ScNi6Ge6 (P6/mmm): theory against experiment

Volume. Calculations give 13.23 Å³/atom with r2SCAN. Measurements give 13.41 Å³/atom (diffraction).

Density. Calculations give 8.04 g/cm³ with r2SCAN. Experiment gives 7.72 g/cm³.